DFT results

- TcSi2 in I4/mmm: r2SCAN formation energy -0.4 eV per atom
- KScCl2F2 in P4/mmm: r2SCAN mean atomic volume 23 Å3/atom
- CsCuF4 in P4/mmm: r2SCAN calculated minimum direct band gap 1.09 eV
- Y2Cu2SeS3 in P-1: r²SCAN+D4 formation energy -1.6 eV per atom
- chromium(II) chloride (CrCl2) in Cc: r2SCAN density 2.92 g/cm^3, ΔE vs. competing phases 19 meV/atom, atomisation energy per atom 3.41 eV per atom; vs experiment: CrCl2 (Pnnm): density = 2.88 g/cm³ (298 K), cohesive energy = 3.58 eV per atom (heats of formation)
- silver(II) hexafluoroantimonate (AgSb2F12) in P-1: r²SCAN+rVV10 formation energy -2.3 eV per atom
- Tm3SiC in Cmcm: r2SCAN formation energy -0.7 eV per atom
- TmCu4Au in F-43m: r2SCAN density 11.96 g/cm^3, ΔE vs. competing phases -25 meV/atom, N(EF) 0.54 per eV per atom
- cubic lanthanum scandate: r2SCAN formation energy -3.6 eV per atom
- KLiSe in P4/nmm: r2SCAN mean atomic volume 24 Å3/atom; vs experiment: volume = 24.62 Å³/atom (diffraction)
- HfSeS2 in P2_1/m: HSE06+D3 calculated energy band gap 1.2 eV
- CrSbO3 in Pnma: r2SCAN formation energy -1.7 eV per atom
- Cu3SnS5 in R3m: PBEsol mean atomic volume 18 Å3/atom
- RbAlS2 in C2: r²SCAN+rVV10 magnetic moment per atom 0.0 Bohr magnetons per atom
- K4CaAs2 in P-4m2: r2SCAN formation energy -0.5 eV per atom
- Na6(C2)(CN2)2 in C2/m: r2SCAN mean atomic volume 13 Å3/atom
- Sr3BeO4 in P-43m: HSE06 calculated energy band gap 2.0 eV
- LaCrSe2Cl in Cmcm: r2SCAN formation energy -1.7 eV per atom
- bismuth telluroiodide (BiTeI) in P3m1: r²SCAN+D4 density 6.57 g/cm^3, ΔE vs. competing phases -31 meV/atom; vs experiment: density = 6.91 g/cm³
- In3AlP4 in Pm: HSE06 magnetic moment per atom 0.0 Bohr magnetons per atom
- NaTcAs in P4/nmm: r²SCAN+rVV10 formation energy -0.3 eV per atom
- BiCdO2Cl in P2_1/m: HSE06 magnetic moment per atom 0.0 Bohr magnetons per atom
- ZnFeSn2O6 in P1: r²SCAN+U density 6.52 g/cm^3, ΔE vs. competing phases 42 meV/atom
- FeScO2(OH)2 in Fdd2: r2SCAN largest atom-resolved magnetic moment 3.85 μB, spontaneous magnetization 0.00 T, E(lowest non-FM order) − E(FM) -66 meV per magnetic atom